Q: What does SevenNet-0 (machine-learned potential) give for NiPt (R-3m, #166)?
A: The formation energy is -0.03 eV/atom.
In experiments on NiPt (P4/mmm), the formation enthalpy is -19 kJ/mol (298 K, calorimetry).

Q: What does DFT (PBEsol) give for MnHfO3 (R-3, #148) (remark: doubtful: it includes the strain energy of another functional's geometry)?
A: The formation energy is -2.54 eV/atom.